DFT results

hafnium dioxide (HfO2) (I4/m, #87) by PET-OMat-S (machine-learned potential) -> volume per atom 14.6 Å³/atom; vs experiment: HfO2 (P21/c): volume 11.53 Å³/atom (diffraction)
beta-pearl ash by PBEsol+D3(BJ) -> volume per atom 14.6 Å³/atom; vs experiment: K2CO3 (P21/c): volume 15.66 Å³/atom (diffraction)
SiSbAsO7 (P63, #173), +0.8% (11-20) biaxial strain by PBE -> volume per atom 14.5 Å³/atom
AlB3P4 (Imm2, #44) by GFN1-xTB (tight binding) -> volume per atom 18.8 Å³/atom
ordered Hg0.375Zn0.625Se (Pm, #6), -1% (001) biaxial strain by PBE -> volume per atom 25.8 Å³/atom
RuWO5 (Amm2), -0.75% biaxial strain in the (100) plane by PET-OMat-S (machine-learned potential) -> volume per atom 13.2 Å³/atom
SrPbAsI (Pmm2) by PET-OMat-S+D3(BJ) (machine-learned potential) -> volume per atom 45.5 Å³/atom
ordered W0.5Mo1.5N (C2/m, #12), -1% (010) biaxial strain by r²SCAN -> volume per atom 12.0 Å³/atom
Ge3Si2C3 (Pm, #6), +2.4% (100) biaxial strain by PBEsol -> volume per atom 14.1 Å³/atom
IrCu2Al3 (Fmm2, #42) by PBEsol -> volume per atom 13.6 Å³/atom
MgAgAs-type LuAuSn by r²SCAN -> volume per atom 24.0 Å³/atom; vs experiment: volume 23.58 Å³/atom (diffraction)
HfCo3 (R-3m, #166) by r²SCAN -> volume per atom 12.8 Å³/atom
MnPtAgGe (F-43m) by PBEsol -> volume per atom 15.3 Å³/atom
lutetium nickel borocarbide (LuNi2B2C) (I4/mmm, #139) by PBEsol -> volume per atom 10.3 Å³/atom
Li6MnCl8 (Fm-3m, #225) by LDA -> volume per atom 16.6 Å³/atom
Zr3Ag3Hg2 (Pmm2, #25) by PBEsol -> volume per atom 19.5 Å³/atom
Pb2SiSe4 (P21/c, #14) by GFN1-xTB (tight binding) -> volume per atom 25.4 Å³/atom; vs experiment: volume 27.97 Å³/atom (diffraction)
platinum diselenide (PtSe2) (P63/mmc, #194) by PBE+D3(BJ) -> volume per atom 20.2 Å³/atom; vs experiment: PtSe2 (P-3m1): volume 20.18 Å³/atom (diffraction)
Ge5C7 (P3m1, #156) by GFN1-xTB (tight binding) -> volume per atom 11.6 Å³/atom
nickel monosilicide (NiSi) (F-43m, #216), under an applied pressure of 12 GPa by r²SCAN -> volume per atom 15.2 Å³/atom; vs experiment: NiSi (Pnma) at ambient pressure: volume 12.09 Å³/atom (diffraction)
Ag6NBr3 (Fm-3m, #225) by PBE+D4 -> volume per atom 21.8 Å³/atom
Pb2SnZrO6 (P4/mmm, #123) by SevenNet-l3i5 (machine-learned potential) -> volume per atom 14.5 Å³/atom
WMoS4 (P-6m2), +1% biaxial strain in the (0001) plane by LDA -> volume per atom 17.3 Å³/atom
W2Pt (Fm-3m, #225) by EAM (force field) -> volume per atom 19.1 Å³/atom